TiSi3C4 (space group #115) by optB86b-vdW (remark: doubtful: it includes the strain energy of another functional's geometry) => enthalpy of formation -0.18 eV per atom
ZrSn2PtS8 (space group #12) by PBEsol => mean atomic volume 22.2 Å³ per atom
PbGe2C (space group P3m1), at 0.5 GPa by rev-vdW-DF2 => N(E) within ~0.2 eV of EF 0.504 states/eV per atom
In2PBi (space group R3m) by vdW-DF => mean atomic volume 35.2 Å³ per atom
MgPbF4 (space group #31) by LDA (remark: doubtful: it includes the strain energy of another functional's geometry) => enthalpy of formation -2.98 eV per atom
orthorhombic Ni3Sn2, under biaxial strain of +2% in the (001) plane, other dimensions fixed by PBEsol => N(E) within ~0.4 eV of EF 0.574 states/eV per atom, strain energy 12.39 meV/atom, average of the two in-plane principal stresses (tension taken as positive) 6.362 GPa
NiAgCu4Al2 (space group #160) by r²SCAN => mean atomic volume 12.6 Å³ per atom
Mo2Ru3 (space group #164), under an applied pressure of 10 GPa by r²SCAN => mean atomic volume 14.0 Å³ per atom
TiSn3O8 (space group #71), uniaxial strain ε = -3% along [100] by PBE => lattice parameter along the a axis 6.164 angstrom, cell length b 6.829 angstrom, c-axis length 6.842 angstrom, volumetric mass density 6.135 g/cm³, ⟨dNN⟩ 2.013 angstrom, shortest bond length from Ti to its first coordination sphere 1.960 angstrom
BaSrHfSnO6 (space group P42/mmc), -1.5% biaxial strain in the (001) plane by PBEsol => strain energy 7.901 meV/atom, average of the two in-plane principal stresses (tension taken as positive) -6.013 GPa
SnVSe4 (space group #7) by SCAN => N(E) within ~0.4 eV of EF 0.388 states/eV per atom, spin polarization near EF 42.19 %, maximum site-projected spin moment 1.621 μ_B
Ta2PbS6 (space group #12) by PBE => N(E) within ~0.2 eV of EF 0.244 states/eV per atom
hexagonal BN, (0001)-plane biaxial strain: +1.2% by LDA (VWN) => electron effective mass m* 0.51 m₀
AgInS2 (space group Pna21) by PBEsol => mean atomic volume 23.9 Å³ per atom [experiment: volume = 24.22 Å³/atom (diffraction)]
SnSrTi2O6 (space group #99) by PBE+U => calculated VBM–CBM gap 1.65 eV
PbSnTi2O6 (space group #123) by HSE06 => calculated VBM–CBM gap 2.06 eV